BeSiO3 in C222 by r2SCAN -> crystallographic density D_x 3.12 g cm⁻³, decomposition energy (negative if stable) 174 meV/atom, crystal binding energy relative to isolated atoms 6.24 eV/atom
Y4InAlSi4 in P4/m by revTPSS -> volume 20 Å³ per atom
La1 N4 P1 Zn2 in I-42m by HSE06 -> a-axis lattice thermal conductivity at room temperature (BTE, HSE06) 10.00 W m-1 K-1, HSE06 phonon thermal conductivity in the b direction at room temperature from Boltzmann transport theory 10.00 W m-1 K-1, HSE06 κ_ph(300 K) along the crystallographic c axis from the Peierls–Boltzmann equation 6.71 W m-1 K-1, MFP below which phonons contribute 50% of κ_lat at room temperature (HSE06, BTE) 71.4 nm, HSE06-BTE average κ_lat at room temperature with no isotope scattering 9.09 W m-1 K-1, HSE06-BTE ratio of four-phonon to total scattering for heat-conducting modes at room temperature 5.5 %
NaAl(CN2)2 in Pnnm, (011) surface by r2SCAN -> valence band maximum below the vacuum level 6.2 eV
C1 Ga2 Nb4 in Fd-3m by r2SCAN -> net spin moment 0.0 μB/atom
NdBN2 in P21 by r2SCAN+rVV10 -> shear modulus G 63 GPa, Young's modulus 162 GPa
Cs4 Se4 V1 in P-42_1c, (111) slab by r2SCAN -> surface formation energy 0.2 J/m2
Mg2HgZn2Se5 in I-4m2 by Boltzmann equation in r2SCAN+rVV10 -> relative coherence contribution to the lattice thermal conductivity at room temperature (dispersion-corrected r2SCAN) 4.00 %, κ_L,max/κ_L,min at room temperature (r2SCAN, BTE) 3.38, lattice thermal conductivity along the least conductive direction at room temperature (BTE, r2SCAN) 0.96 W m-1 K-1, mean fractional phonon linewidth ⟨Γ/ω⟩ at room temperature from vdW-corrected r²SCAN 2.8 %, orientation-averaged phonon thermal conductivity at room temperature from r²SCAN Boltzmann transport calculations 2.47 W m-1 K-1
F6 Mg1 Mo1 in R-3 by r2SCAN+U+rVV10 -> crystallographic density D_x 3.87 g cm⁻³, decomposition energy (negative if stable) -33 meV/atom
Cs1 Mn2 Sn2 Te8 Tl3 in P222 by HSE06 -> calculated energy gap 1.5 eV
As3 Sb1 Sn2 in I4/mmm by r2SCAN+rVV10, from the Fermi surface -> mean free-carrier plasma frequency ω_pl 8.59 eV
Bi2 In2 La1 Sb2 Y1 in Pm by r2SCAN+rVV10 -> net spin moment 0.0 μB/atom
Mg4Cd2SeS5 in P3m1, (11-21) surface by r2SCAN -> surface formation energy 0.6 J/m2
CuZn2AlSe4 in I-42m by r2SCAN -> volume 22 Å³ per atom
RhGa3 in P42/mnm by r2SCAN -> ΔH_f -0.4 eV/atom; vs measured: formation enthalpy -179 kJ/mol (by direct synthesis calorimetry)
Cu1 Sn1 Ti1 in P6_3mc by r2SCAN+rVV10 (remark: the magnetic order is undecided) -> net spin moment 0.0 μB/atom
Hf3 Mg1 N1 in Cmcm by r2SCAN -> net spin moment 0.0 μB/atom
As2 Ca3 O6 in P2_1/c, (010) slab by r2SCAN -> valence band maximum below the vacuum level 5.7 eV
Ag2 Al1 B1 Te4 in I-4 by r2SCAN -> net spin moment 0.0 μB/atom
Tl4CdNb2O8 in P-4 by r2SCAN -> calculated Kane energy E_P of the lowest direct interband transition 1.44 eV
KAuS in Cmcm by r2SCAN+rVV10 -> net spin moment 0.0 μB/atom
Bi2 Ge3 Pt4 Te3 in R3 by r2SCAN+rVV10 -> net spin moment 0.0 μB/atom
C6 Ge1 Th1 in P6_3mc by PBEsol -> volume 24 Å³ per atom
Be1 Hg1 Se2 in I-42d by r2SCAN -> net spin moment 0.0 μB/atom